DFT results

F9K2Nb3 (space group C2/m, monoclinic)
functional: DD-r2SCANH with spin-orbit coupling
calculated electronic band gap: 3.69 eV

CuInGeS4 (space group I-4)
functional: HSE06+D3
calculated electronic band gap: 2.50 eV

I6Li2Zr (space group P-31m, trigonal)
functional: HSE06 hybrid DFT
calculated electronic band gap: 2.58 eV

chalcopyrite As2GeMg
functional: HSEsol
calculated electronic band gap: 1.58 eV

S2SeSm2 (space group Immm, orthorhombic)
functional: HSE06 hybrid DFT
remark: 4f levels left out
calculated electronic band gap: 2.62 eV

Ca2SiN2 (space group P42/mbc)
functional: r2SCAN meta-GGA
calculated electronic band gap: 0.00 eV

Fe3GaLi4O8 (space group P-4m2, tetragonal)
functional: r2SCAN+U+rVV10
calculated electronic band gap: 2.60 eV

Be3O4Zn (space group I-42m, tetragonal)
functional: r2SCAN meta-GGA
calculated electronic band gap: 5.16 eV

MoTaTi (space group C2/m, monoclinic)
functional: r2SCAN+rVV10
calculated electronic band gap: 0.00 eV

ordered HgGeAs1.5P0.5 (space group C2, monoclinic)
functional: r2SCAN meta-GGA
calculated electronic band gap: 0.00 eV

Bi32Ca15O64Sn (space group C2/m, monoclinic)
functional: r2SCAN+rVV10
calculated electronic band gap: 0.77 eV

Al2CNb3 (space group P4_132, cubic)
functional: HSE06 hybrid DFT
calculated electronic band gap: 0.00 eV

Ag8Hg7MoSb8Se16 (space group P1)
functional: r2SCAN+rVV10
calculated electronic band gap: 0.00 eV

CoMo17N36 (space group R3m, rhombohedral)
functional: HSE06 hybrid DFT
calculated electronic band gap: 0.00 eV

MoNb2 (space group I4/mmm, tetragonal), spin-unpolarized
functional: r2SCAN meta-GGA
calculated electronic band gap: 0.00 eV

NaDyO2 (space group C2/c)
functional: GW (G0W0@r2SCAN)
remark: 4f levels left out
calculated electronic band gap: 6.66 eV

GeO32Ti15 (space group P-4m2, tetragonal)
functional: r2SCANh
calculated electronic band gap: 3.43 eV

AgAlTe2 (space group P-4m2, tetragonal)
functional: r2SCAN meta-GGA
calculated electronic band gap: 1.07 eV
measured: AgAlTe2 (chalcopyrite, I-42d): band gap = 2.35 eV

ordered Mg0.4Cd0.2Zn0.4S (space group I-4m2, tetragonal)
functional: HSE06 hybrid DFT
calculated electronic band gap: 3.36 eV

GePb4S4Te (space group R-3m, rhombohedral)
functional: r2SCAN+rVV10
calculated electronic band gap: 0.35 eV

ordered Mg0.5Hg0.5SnP2 (space group I-4, tetragonal)
functional: HSE06 hybrid DFT
calculated electronic band gap: 1.35 eV

UFeAl2 (space group Cmcm)
functional: r2SCAN meta-GGA
calculated electronic band gap: 0.00 eV

NbO12Y6 (space group R-3, rhombohedral)
functional: r2SCAN meta-GGA
calculated electronic band gap: 0.00 eV

MgO10P2Ti2 (space group P2_1/c, monoclinic)
functional: HSE06 hybrid DFT
calculated electronic band gap: 5.07 eV
measured: band gap = 3.37 eV (powder, diffuse reflectance)

orthorhombic MgGeN2 (space group Pna21)
functional: G0W0 with spin-orbit coupling
calculated electronic band gap: 4.63 eV
measured: MgGeN2 (Pna21): band gap = 4.28 eV (film, optical transmittance)

ordered Mg0.8Hg0.2Se (space group P3m1, trigonal)
functional: HSE06 hybrid DFT
calculated electronic band gap: 1.52 eV

La3TiO6 (space group Cmc21)
functional: HSE06 hybrid DFT
calculated electronic band gap: 1.61 eV

Cd2MgTe3 (space group Cc, monoclinic)
functional: HSE06 hybrid DFT
calculated electronic band gap: 2.06 eV

In3Ru (space group P4_2/mnm, tetragonal)
functional: HSE06 hybrid DFT
calculated electronic band gap: 0.54 eV

AgBaP (space group P6_3/mmc, hexagonal)
functional: HSE06 hybrid DFT
calculated electronic band gap: 0.74 eV

Bi8CaLu7O32 (space group P1, triclinic)
functional: B3LYP
calculated electronic band gap: 2.34 eV

Cu8Ga7IrO16 (space group P1, triclinic)
functional: HSE06 hybrid DFT
calculated electronic band gap: 0.72 eV